First-principles data

tetragonal Fe8Si (iron silicide) (I4/mmm, #139), (101)-oriented surface, 9.3 Å film / HSE / work function 3.9 eV
tetragonal URu2Si2 (uranium ruthenium silicide) (I4/mmm, #139), (100)-oriented surface, 4.1 Å film / r²SCAN (remark: not the ground state; doubtful: this method may have relaxed the cell to another structure than the given one) / work function 4.6 eV
rhombohedral Sc2BiS (scandium bismuth sulfide) (R-3m, #166), (11-20)-oriented surface, 5.7 Å film / r2SCAN+SOC / work function 3.8 eV
rhombohedral MgLa2NbO6 (magnesium lanthanum niobium oxide) (R-3, #148), (11-20)-oriented surface, 8.6 Å film / HSE / work function 3.5 eV
monoclinic intermetallic Pd3AuCu(001) slab (C2/c, #15), 8.9 Å film / MS-PBEl / work function 5.1 eV
monoclinic Ba2PtAs2 (barium platinum arsenide) (C2/m, #12), (010)-oriented surface, 6.4 Å film / vdW-DF3-opt1 / work function 3.2 eV
MoCoGa (F-43m), (110) surface, 9.8 Å film / HISS / work function 4.2 eV
tetragonal Y2SbTe(110) slab (P4/mmm, #123), 12.2 Å film / DFT-LDA (remark: doubtful) / work function 3.4 eV
tetragonal NdScGe (neodymium scandium germanide) (I4/mmm, #139), (001)-oriented surface, 7.9 Å film / GGA-PBEsol / work function 2.3 eV
orthorhombic intermetallic SrPt2In3(110) slab (Cmcm, #63), 6.7 Å film / HSE / work function 2.3 eV
LaPt (Fm-3m), (110) surface, 12.6 Å film / vdW-DF-cx / work function 3.4 eV
WCr3, (110) film, about 8 Å thick / r²SCAN / work function 4.8 eV
tetragonal intermetallic Ti5Co3Al2(110) slab (P4/mmm, #123), 4.0 Å film / PBEsol+SOC / work function 4.1 eV
tetragonal La2Ni4P3 (lanthanum nickel phosphide) (I-4m2, #119), (100)-oriented surface, 5.9 Å film / HSE / work function 3.8 eV
monoclinic ZrReS4 (zirconium rhenium sulfide) (C2/m, #12), nanosheet, 3 layers / BEEF-vdW / work function 6.0 eV
MnPSe4 (C2/m), sheet, 1 layer / GGA-PBEsol / work function 5.3 eV
tetragonal intermetallic WIr2Ga(110) slab (P4/mmm, #123), 10.0 Å film / r2SCAN+SOC / work function 4.8 eV
trigonal intermetallic Pd4Cu3Al2(11-20) slab (P-3m1, #164), 8.4 Å film / HSE / work function 4.6 eV
tetragonal intermetallic Pd2Au2Bi(100) slab (P4/mbm, #127), 10.8 Å film / GGA-PBEsol / work function 4.8 eV
tetragonal HfMn2P2 (hafnium manganese phosphide) (I4/mmm, #139), (100)-oriented surface, 3.8 Å film / GGA-PBEsol / work function 4.6 eV
monoclinic intermetallic RhPt2Cu8(100) slab (C2/m, #12), 12.7 Å film / r²SCAN / work function 5.1 eV
intermetallic MgYPd, film with its surfaces parallel to the (001) planes, about 13 Å thick (on the ordered crystal's own axes), with Lu for the outermost Y / AM05 / work function 2.7 eV
orthorhombic HfMoO4 (hafnium molybdenum oxide) (Cmmm, #65), (100)-oriented surface, 6.7 Å film / GGA-PBEsol (remark: doubtful) / work function 4.8 eV
PtTe2 (P63mc), sheet, 2 layers / r2SCAN+rVV10 (remark: doubtful) / work function 4.4 eV; vs lab value: PtTe2 (1T, P-3m1): work function 4.65 eV (single crystal, (001) face, ultraviolet photoelectron spectroscopy)